Computed values

According to r2SCAN, the actinium iron aluminum oxide Ac2FeAlO6 [Fm-3m] has a modulus of elasticity in shear of 115 GPa and an elastic modulus (E) of 287 GPa.
At the HSE06 level, MgZn2O3 [P21/c] shows a computed direct gap Eg^dir of 3.43 eV. Experiment gives MgZn2O3 (alloy, P63mc) a band gap of 3.99 eV (film, optical transmission).
According to r2SCAN, the (103) LuZnAsO surface [P4/nmm] (remark: may be polar) has a surface formation energy of 0.94 J m-2.
According to HSE06, the barium aluminum arsenide Ba3AlAs3 [Cmce] has a computed energy band gap of 1.25 eV.
At the PBEsol level, NiAu2Tl3Bi3 intermetallic [P-62m] shows a bulk elastic modulus of 64 GPa.
According to r2SCAN+rVV10, the cesium neodymium telluride CsNdTe2 [R-3m] has an average surface energy γ_avg of the Wulff particle of 0.37 J m-2, an ECS flatness of 1, an elongation of the Wulff polyhedron of 1, an equilibrium morphology sphericity of 0.85 and a formation energy at a particle size of 5 nm of -1.552 eV/atom.
At the r2SCAN level, the scandium tungsten nitride ScW4N6 [P-31m] shows a ΔEf of -0.81 eV/atom.
According to r2SCAN, the (10-10) Cd4Te3Se surface [P63mc] has a surface formation energy of 0.24 J m-2.
At the r2SCAN level, the zirconium nitride Zr4N5 [I4] shows a ΔEf of -1.76 eV/atom.
At the r2SCAN level, the (121) surface plane of niobium tungsten rhenium boride Nb4WReB4 [P4/m] shows a surface formation energy of 3.33 J m-2.
According to r2SCAN+rVV10, the lithium holmium scandium telluride Li4Ho3ScTe8 [R-3m] has a density ρ of 6.01 g cm⁻³ and an energy above the lowest-energy combination of other phases of 8 meV per atom.
At the evGW0 from r2SCAN level, Ba3ZnO4 [R-3c] shows an evGW0 direct band gap of 4.14 eV.
According to r2SCAN, WAlCN [P63mc] has a modulus of elasticity in shear of 240 GPa and an elastic modulus (E) of 577 GPa.
At the r2SCAN level, Ni6PtGe [P4/mmm] shows a ΔEf of -0.12 eV/atom.
According to r2SCAN+rVV10, CaHg3Cd3O6(OH)Cl [Cm] has a volume per atom of 15.5 Å^3/atom.
According to r2SCAN, the (210) surface plane of nickel platinum silicide NiPt3Si4 [Pmn21] (spin-paired calculation) has a workfunction of 4.95 eV.